Simulation summary

As measured, PtBaGe (P213) has a volume of 25.59 Å³/atom (diffraction). DFT (r2SCAN) predicts that cubic PtBaGe [P2_13] has a mean atomic volume of 26 Å³ per atom.